Calculated properties

Co2Si (dicobalt silicide) in Pnma by PBE → volume 10.6 Å^3/atom [experimental value: volume 10.89 Å³/atom (diffraction)]
rhombohedral boron carbide by AM05 → computed Eg^dir 1.47 eV [experimental value: band gap 2.09 eV (optical measurements)]
Co3S4 (tricobalt tetrasulfide) in Fd-3m by r2SCAN-L → length of lattice vector a 9.465 angstrom [experimental value: a = 9.401 Å (linnaeite, spinel type, 298 K, X-ray diffraction)]
NbSe3 (niobium triselenide) in P2_1/m by r²SCAN → atomization energy per atom 4.29 eV atom⁻¹
CaSnO3 (calcium tin oxide) in Pnma by r2SCAN0 → length of lattice vector a 5.638 angstrom, b-axis length 7.841 angstrom, cell length c 5.481 angstrom [experimental value: a = 3.93 Å (perovskite, cubic or pseudocubic cell, on the paper's own axes)]
CdO in Fm-3m by revPBE (remark: the same as its TO mode, since it is a metal in this method) → zone-center LO phonon frequency 213 cm-1 [experimental value: zone-centre LO phonon 527 cm⁻¹ (cubic)]
sulvanite-type copper niobium sulfide by PBE0 → computed band gap 3.40 eV
alamosite (lead metasilicate) by r2SCAN+D4 → length of lattice vector a 11.199 angstrom, b-axis length 7.034 angstrom, cell length c 12.956 angstrom, lattice parameter β 119.66 ° [experimental value: a = 11.195, b = 7.037 Å (single crystal, single-crystal X-ray diffraction, on the paper's own axes)]
TmNi2B2C (thulium nickel borocarbide) in I4/mmm by revTPSS → volume 10.4 Å^3/atom
fluorite-type strontium chloride in Fm-3m by LAK → length of lattice vector a 7.011 angstrom [experimental value: a = 6.98 Å (C1 (fluorite or antifluorite type))]
BaTm2ZnO5 in Pnma by PBE0 (remark: of the electrons alone, at long wavelengths) → refractive index 1.98, birefringence 0.0120
NH6AsO4 in I-42d by B3LYP → length of lattice vector a 7.530 angstrom, cell length c 8.476 angstrom [experimental value: a = 7.699 Å (298 K)]